crystal, space group, case, functional, theoretical smallest valence-to-conduction band separation at the same k-point [eV], observed
Ba2YTaO6, Fm-3m, -, B3LYP, 5.30, "band gap = 4.6 eV (powder, diffuse reflectance)"
1T-zirconium diselenide, -, -, HSEsol, 1.78, smallest direct gap = 1.61 eV
orthorhombic EuCdGeSe4, "Ama2, No. 40", structure relaxed with r2SCAN+rVV10, CAM-B3LYP, 4.50, band gap = 2.25 eV (orthorhombic)
malayaite (CaSnSiO5), -, -, r²SCANh, 5.33, -
orthorhombic palladium iodate, "Pbca, No. 61", structure relaxed with r2SCAN+rVV10, B3LYP, 3.31, -
rhombohedral CsGeBr3, R3m, on the r2SCAN+rVV10 structure, DD-r²SCANH with spin-orbit coupling, 2.00, -
KNbO3, Pm-3m, -, r²SCAN+D4, 2.64, -
lanthanum hafnate pyrochlore, -, -, "HSE06, corrected for spin-orbit coupling", 5.87, -
rhombohedral perovskite cesium germanium trichloride, -, structure relaxed with r2SCAN+rVV10, QSGW with the vertex, 3.64, -
orthorhombic BaLa2In2S7, "Pbam, No. 55", geometry optimized with r2SCAN, r²SCANh, 2.32, -
delafossite silver indium oxide, "R-3m, No. 166", -, HSE06 hybrid DFT, 2.54, "smallest direct gap = 3.0 eV (3-layer polytype, powder, diffuse reflectance)"
GdFe3(BO3)4, R32, on the r2SCAN+U structure, r²SCANh, 3.24, -
Ag2CrO4, Pnma, on the r2SCAN structure, an optimally tuned hybrid with spin-orbit coupling, 3.34, -
monoclinic Li2In2GeSe6, "Cc, No. 9", -, rev-vdW-DF2, 1.10, band gap = 2.3 eV (powder)
vacancy-ordered double perovskite cesium tellurium bromide, "Fm-3m, No. 225", structure relaxed with r2SCAN+rVV10, r²SCANh, 2.86, -
β-lithium gallate, -, geometry optimized with r2SCAN, DD-r²SCANH with spin-orbit coupling, 6.84, "band gap = 5.6 eV (powder, optical band gap)"